Calculated properties

When UDyPb2S6 [R3] is calculated with r²SCAN+rVV10, the atomic volume is 26.5 A^3/atom. When Al4ZnNi5 [P4/mmm] is calculated with r²SCAN, the atomic volume is 11.7 A^3/atom. We ran r²SCAN+rVV10 on NbPS6 [I41/acd] and found that its atomic volume is 26.2 A^3/atom. When RuCdPb2O6 [P21/c] is calculated with r²SCAN, the atomic volume is 13.4 A^3/atom. When ordered Hf1.5Ti0.5Rh [P4mm] is calculated with r²SCAN, the atomic volume is 17.8 A^3/atom. When CuPt3La4 [Pm] is calculated with r²SCAN, the atomic volume is 25.3 A^3/atom. When Al6IrLa [P4/mmm] is calculated with r²SCAN, the atomic volume is 19.4 A^3/atom. When C8H24Cl4N2Pd [P42/mnm] is calculated with r²SCAN+rVV10, the atomic volume is 10.5 A^3/atom. We ran r²SCAN on Ni12Er2As7 [P-6] and found that its atomic volume is 13.4 A^3/atom. In the lab, it shows a volume of 13.69 Å³/atom (diffraction). When Sr2AuBi [Fm-3m] is calculated with r²SCAN+rVV10, the atomic volume is 30.9 A^3/atom. We ran r²SCAN on Pt9PdMg2 [P4/mmm] and found that its atomic volume is 15.2 A^3/atom. We ran r²SCAN on infinite-layer CuCaO2 and found that its atomic volume is 11.6 A^3/atom. We ran r²SCAN+U on Cu3NaF6 [Cmmm] and found that its atomic volume is 12.3 A^3/atom. When Sm2MoO6 [C2/c] is calculated with r²SCAN, the atomic volume is 13.5 A^3/atom. When KNaCmNbO5 [P4/nmm] is calculated with r²SCAN, the atomic volume is 14.9 A^3/atom. When CaSF [Cmce] is calculated with r²SCAN, the atomic volume is 17.2 A^3/atom. When MgCa3I2Br6 [C2/m] is calculated with r²SCAN+rVV10, the atomic volume is 32.8 A^3/atom. When V2CoNi [P4/mmm] is calculated with r²SCAN, the atomic volume is 11.6 A^3/atom. When ScAgBaTe2Se [Cmcm] is calculated with r²SCAN+rVV10, the atomic volume is 28.4 A^3/atom. When Cs2RbPtO2 [Pnnm] is calculated with r²SCAN+rVV10, the atomic volume is 26.6 A^3/atom. When SnAlY [I41md] is calculated with r²SCAN, the atomic volume is 24.4 A^3/atom. When V2CrSe4S2 [P3m1] is calculated with r²SCAN+rVV10, the atomic volume is 20.2 A^3/atom. We ran r²SCAN on BiYO3 [C2/m] and found that its atomic volume is 16.2 A^3/atom. When Ag2LaBa [P4/mmm] is calculated with r²SCAN, the atomic volume is 30.9 A^3/atom.